With DFT (PBEsol), we obtain for β-WP2 a cell volume per atom of 14.5 Å3/atom. When it is measured, the volume is 14.64 Å³/atom (diffraction).
With rigid-ion Morse (force field), we obtain for Zr3SrBa2O9 in P-3m1, #164 a cell volume per atom of 14.6 Å3/atom.
Calculations on LuYCl6 in C2, #5 with PET-MAD-S 1.6+D3(BJ) (machine-learned potential) yield a cell volume per atom of 29.5 Å3/atom.
Calculations on ZrTiO4 in Pmc21 with DFT (PBE) yield a cell volume per atom of 19.0 Å3/atom.
Calculations on GaAlP2 in R3m with DFT (PBEsol) yield a cell volume per atom of 20.3 Å3/atom.
With rVV10, we obtain for MoVO5 in P4/n, #85 a cell volume per atom of 13.3 Å3/atom. Experimentally, MoVO5 (P4/n) has a volume of 13.30 Å³/atom (diffraction).
With DFT (PBEsol), we obtain for Al5GaN4As2 in P31m a cell volume per atom of 14.0 Å3/atom.
With PET-OMat-S (machine-learned potential), we obtain for ordered AlP0.5Sb0.5 in R3m, #160 a cell volume per atom of 25.3 Å3/atom.
With DFT (PBE), we obtain for SnNbTi2Sr4O12 in I4/mmm, #139 a cell volume per atom of 13.0 Å3/atom.
Calculations on FeB in Cmcm with PET-OMat-S (machine-learned potential) yield a cell volume per atom of 8.0 Å3/atom. Experimentally, FeB (Pnma) has a volume of 8.23 Å³/atom (300 K, diffraction).
Calculations on ordered Ga0.25Al0.75P0.25Sb0.75 in Pm, #6 with DFT (PBEsol) yield a cell volume per atom of 26.7 Å3/atom.
Calculations on ordered In0.5Ga0.5N in Pmc2_1, #26 with PET-MAD-S 1.6 (machine-learned potential) yield a cell volume per atom of 13.3 Å3/atom.
With PET-OMat-S (machine-learned potential), we obtain for pyrite-type NiS2 a cell volume per atom of 14.8 Å3/atom. When NiS2 (Pa-3) is measured, the volume is 15.32 Å³/atom (295 K, diffraction).
Calculations on In4NiAg in I422, #97 with DFT (PBE) yield a cell volume per atom of 21.3 Å3/atom.
With PET-OMAD-S (machine-learned potential), we obtain for Nb2CN in R-3m, #166 a cell volume per atom of 10.8 Å3/atom.
Calculations on Sb2SeSI2 in Pmn2_1, #31 with SevenNet-0+D3(BJ) (machine-learned potential) yield a cell volume per atom of 32.1 Å3/atom.